First-principles data

Task: estimate the DFT-r2SCAN result for SnHfSrBaO6 (No. 47) (-1.6% uniaxial strain along [010]).
Answer: energy relative to the unstrained structure 2.883 meV atom⁻¹ and uniaxial stress (tension positive) -4.154 GPa

Task: estimate the revPBE result for In2PAs (P-4m2) (+3% biaxial strain in the (001) plane).
Answer: energy relative to the unstrained structure 10.38 meV atom⁻¹ and average in-plane stress (σ_xx + σ_yy)/2 (tensile > 0) 2.034 GPa

Q: What does PET-OMAD-S (machine-learned potential) give for BaTaO3 (Pm-3m) (-1.5% biaxial strain in the (111) plane)?
A: The atomic volume is 13.3 Å3/atom.

Task: estimate the MACE-MPA-0 (machine-learned potential) result for CrNbCN (No. 156).
Answer: atomic volume 9.8 Å3/atom

Q: What does PBE+D4 give for Ag4In (P-6m2)?
A: The mean density of states in a window of roughly ±0.2 eV centred on E_F is 0.245 states/eV per atom.

Q: What does DFT-PBEsol give for Hg6SeS2Te3 (No. 157) (-1.5% biaxial strain in the (10-10) plane)?
A: The atomic volume is 30.0 Å3/atom.

Q: What does GFN1-xTB (tight binding) give for 4H-silicon carbide (No. 186) (started as P63mc)?
A: The computed minimum direct energy gap is 3.118 eV.
Measurements on SiC (cubic, F-43m) find a smallest direct gap of 6.0 eV (300 K).

Task: estimate the PET-OMAD-S (machine-learned potential) result for delafossite copper aluminum oxide (No. 166) (-2.4% biaxial strain in the (0001) plane).
Answer: energy relative to the unstrained structure 13.18 meV atom⁻¹ and average in-plane stress (σ_xx + σ_yy)/2 (tensile > 0) -9.318 GPa

Task: estimate the rev-vdW-DF2 result for 1T-TiSe2 (P-3m1) (-1% biaxial strain in the (0001) plane) (remark: without LO-TO splitting).
Answer: top zone-centre optical mode 304 1/cm

Q: What does rev-vdW-DF2 give for ordered KTa0.5Nb0.5O3 (No. 123) (at 2 GPa)?
A: The computed E_g is 1.44 eV.
Experimentally, KTa0.5Nb0.5O3 (alloy) at ambient pressure has a band gap of 3.6 eV.

Q: What does DFT-r2SCAN give for NaLaZr2O6 (I-42m) (remark: doubtful)?
A: The electron effective mass m* is 1.31 m0.

Task: estimate the DFT-r2SCAN result for SrC2N2S2 (No. 15) (remark: doubtful).
Answer: electron effective mass m* 1.63 m0

Q: What does DFT-r2SCAN give for FeCuSeTe (No. 25) (remark: doubtful: it includes the strain energy of another functional's geometry)?
A: The formation enthalpy is -0.26 eV/atom.

Q: What does DFT-PBEsol give for perovskite gadolinium scandate (-0.8% uniaxial strain along [010])?
A: The computed E_g is 3.24 eV.

Q: What does DFT-PBEsol give for B2 TiRu (No. 221)?
A: The mean density of states in a window of roughly ±0.2 eV centred on E_F is 0.263 states/eV per atom, the Fermi-surface average of v_F is 6.907 10⁵ m/s, the direction-averaged ω_p is 4.981 eV and the ρ × λ (directional average) is 14.47 10⁻¹⁶ Ω m².

Task: estimate the r²SCAN+rVV10 result for Ti2PbCaO5S (No. 38).
Answer: atomic volume 14.6 Å3/atom

Task: estimate the DFT (LDA) result for ordered Ga1.5Al0.5O3 (No. 8).
Answer: harmonic mean of the directional hole effective masses 3.944 m0

Task: estimate the DFT-PBE result for Co (Fm-3m) (remark: doubtful).
Answer: mass per unit volume 9.539 g cm⁻³, mean nearest-neighbour (NN) spacing 2.439 angstrom, cell parameter a 3.449 angstrom and average distance from the Co site to its 12 nearest neighbors 2.439 angstrom
As measured, it has a density of 8.8 g/cm³ (fcc, 298 K) and a = 3.537 Å.

Task: estimate the DFT-PBEsol result for a sheet of MoTe2 (-1.6% biaxial strain in its plane).
Answer: mean nearest-neighbour (NN) spacing 2.703 angstrom, thickness d from the bottommost to the topmost atom 4.139 angstrom, shortest Mo–X distance (X in the first shell) 2.670 angstrom and distance from Mo to its farthest first-shell neighbor 2.823 angstrom

Q: What does DFT-PBE give for Ni2GaSn3 (Fd-3m)?
A: The formation enthalpy is -0.03 eV/atom.

Task: estimate the DFT-r2SCAN result for WHfN2 (No. 174) (+0.75% biaxial strain in the (0001) plane).
Answer: atomic volume 11.6 Å3/atom

Task: estimate the DFT-PBEsol result for Co8Ta3Ti (No. 156) (-1.5% uniaxial strain along [0001]).
Answer: mean density of states in a window of roughly ±0.4 eV centred on E_F 1.400 states/eV per atom, energy relative to the unstrained structure 3.485 meV atom⁻¹ and uniaxial stress (tension positive) -5.930 GPa

Q: What does TPSS give for hafnium oxide (No. 137) (-2% biaxial strain in the (001) plane)?
A: The computed E_g is 4.72 eV.
In experiments on unstrained HfO2 (phase not stated), the band gap is 5.68 eV.

Task: estimate the DFT-PBE result for ordered PdGe0.5Si0.5 (No. 123) (at 8 GPa).
Answer: cell parameter a 3.014 angstrom, c 6.396 angstrom, mass per unit volume 8.963 g cm⁻³, mean nearest-neighbour (NN) spacing 2.612 angstrom and average distance from the Pd site to its 12 nearest neighbors 2.768 angstrom